{"formula": "hexagonal Fe4GeO8", "sg": "P63mc, hexagonal", "xc": "HSE06", "calculated direct band gap [eV]": 2.87}
{"formula": "tetragonal Th4Mn2Ni8Be3Si3As4N4", "sg": "I4/mmm, tetragonal", "xc": "r2SCAN", "heat of formation [eV/atom]": -0.99}
{"formula": "trigonal AlSiCN", "sg": "P3m1, trigonal", "xc": "r2SCAN", "density [g/cm³]": 3.17, "cohesive energy of the solid [eV/atom]": 5.63}
{"formula": "tetragonal MnTiN (manganese titanium nitride)", "sg": "P4/mmm, tetragonal", "xc": "r2SCAN", "bulk modulus [GPa]": 144}
{"formula": "hexagonal Rb3S2F", "sg": "P63/m, hexagonal", "xc": "HSE06", "calculated energy gap [eV]": 2.85}
{"formula": "monoclinic LaScHfO5 (lanthanum scandium hafnium oxide)", "sg": "C2/m, monoclinic", "xc": "r2SCAN", "volume per atom [A^3/atom]": 13.6}
{"formula": "orthorhombic BeGa2GeN4", "sg": "C2221, orthorhombic", "xc": "r2SCAN", "magnetic moment per atom [μB per atom]": 0.00}
{"formula": "beta-MoB2", "xc": "r2SCAN", "heat of formation [eV/atom]": -0.45, "experimental value": "MoB2 (hexagonal, P6/mmm): formation enthalpy = -96.3 kJ/mol (298 K)"}
{"formula": "hexagonal Zr2Co12P7 (zirconium cobalt phosphide)", "sg": "P-6, hexagonal", "xc": "r2SCAN", "largest local moment [Bohr magnetons]": 1.26, "volume magnetization μ0M [T]": 0.36, "magnitude of the spin polarisation P at the Fermi energy [%]": 31, "energy of the lowest non-ferromagnetic order relative to the ferromagnetic state [meV per magnetic atom]": 29}
{"formula": "rhombohedral CaSiO3", "sg": "R-3, rhombohedral", "xc": "HSE06", "calculated direct band gap [eV]": 6.33}
{"formula": "TiAuP", "sg": "I4/mmm", "xc": "r²SCAN+rVV10", "heat of formation [eV/atom]": -0.53}
{"formula": "monoclinic Ba4PtIr2O12 (barium platinum iridium oxide)", "sg": "C2/m, monoclinic", "xc": "r2SCAN", "calculated direct band gap [eV]": 0.76}
{"formula": "hexagonal MoN (molybdenum nitride)", "sg": "P63/mmc, hexagonal", "xc": "r2SCAN", "calculated energy gap [eV]": 0.00, "experimental value": "MoN (P63mc): band gap = 0 eV (a metal, no gap)"}
{"formula": "tetragonal VTcO4 (vanadium technetium oxide)", "sg": "I41md, tetragonal", "xc": "r²SCAN+U", "heat of formation [eV/atom]": -2.12}
{"formula": "rhombohedral Ga2C2ON4", "sg": "R-3, rhombohedral", "xc": "r²SCAN+rVV10", "calculated energy gap [eV]": 2.13}
{"formula": "monoclinic K4Mo2O7(O2)", "sg": "Cm, monoclinic", "xc": "derived from DFT (r²SCAN)", "r²SCAN bandgap before the G₀W₀ correction [eV]": 3.56}
{"formula": "trigonal HoMnPS", "sg": "P3m1, trigonal", "xc": "r²SCAN+rVV10", "remark": "4f moments left out", "largest local moment [Bohr magnetons]": 3.95, "volume magnetization μ0M [T]": 0.00, "energy of the lowest non-ferromagnetic order relative to the ferromagnetic state [meV per magnetic atom]": -177}
{"formula": "rhombohedral GeNbO4", "sg": "R-3m, rhombohedral", "xc": "r2SCAN", "heat of formation [eV/atom]": -2.01}
{"formula": "cubic ZnTe", "xc": "r²SCAN+rVV10", "heat of formation [eV/atom]": -0.53, "experimental value": "formation enthalpy = -28.1 kcal/mol (298 K)"}
{"formula": "tetragonal Mg5Fe3H20 (magnesium iron hydride)", "sg": "I-4, tetragonal", "xc": "r2SCAN", "volume per atom [A^3/atom]": 7.0}
{"formula": "cubic ScIrSb (scandium iridium antimonide)", "sg": "F-43m, cubic", "xc": "r2SCAN", "magnetic moment per atom [μB per atom]": 0.00}
{"formula": "hexagonal Li3LaAs2 (lithium lanthanum arsenide)", "sg": "P63mc, hexagonal", "xc": "r²SCANh", "calculated direct band gap [eV]": 2.35, "calculated SOC-corrected band gap [eV]": 1.74, "density [g/cm³]": 4.17, "formation energy ΔEcp relative to the most competing phases [meV atom⁻¹]": 36}
{"formula": "orthorhombic Y2Pt3Si (yttrium platinum silicide)", "sg": "Pmc21, orthorhombic", "xc": "r2SCAN", "density [g/cm³]": 11.51, "formation energy ΔEcp relative to the most competing phases [meV atom⁻¹]": 82, "cohesive energy of the solid [eV/atom]": 6.21, "Fermi-level density of states [per eV per atom]": 0.48}
{"formula": "tetragonal CuNbPtS4 (copper niobium platinum sulfide)", "sg": "I-4, tetragonal", "xc": "r2SCAN", "shear modulus of elasticity [GPa]": 24, "elastic modulus [GPa]": 57}
{"formula": "triclinic Sn2BiF (tin bismuth fluoride)", "sg": "P-1, triclinic", "xc": "r²SCAN+rVV10", "heat of formation [eV/atom]": -0.88}
{"formula": "tetragonal Mn2Cu intermetallic", "sg": "I4/mmm, tetragonal", "xc": "r2SCAN", "shear modulus of elasticity [GPa]": 61, "elastic modulus [GPa]": 154}
{"formula": "tetragonal TaFe2Rh intermetallic", "sg": "P4/mmm, tetragonal", "xc": "r2SCAN", "density [g/cm³]": 12.11, "formation energy ΔEcp relative to the most competing phases [meV atom⁻¹]": 46, "cohesive energy of the solid [eV/atom]": 5.91, "Fermi-level density of states [per eV per atom]": 0.39}
{"formula": "orthorhombic Ta7P (tantalum phosphide)", "sg": "Cmcm, orthorhombic", "case": "spin polarisation off", "xc": "r²SCAN+rVV10", "volume per atom [A^3/atom]": 17.2}
{"formula": "ZrRuO4", "sg": "I41md", "xc": "r²SCANh", "volume per atom [A^3/atom]": 11.7}
{"formula": "trigonal Ag2MnSe3S", "sg": "P3m1, trigonal", "xc": "r²SCAN+rVV10", "heat of formation [eV/atom]": -0.31}
{"formula": "Rh2SbTe6", "sg": "P-31c", "case": "no spin", "xc": "r²SCAN+rVV10", "heat of formation [eV/atom]": -0.34}
{"formula": "hexagonal NbWMn4 intermetallic", "sg": "P63mc, hexagonal", "case": "(11-20) slab", "xc": "r2SCAN", "surface energy σ [J/m^2]": 2.26}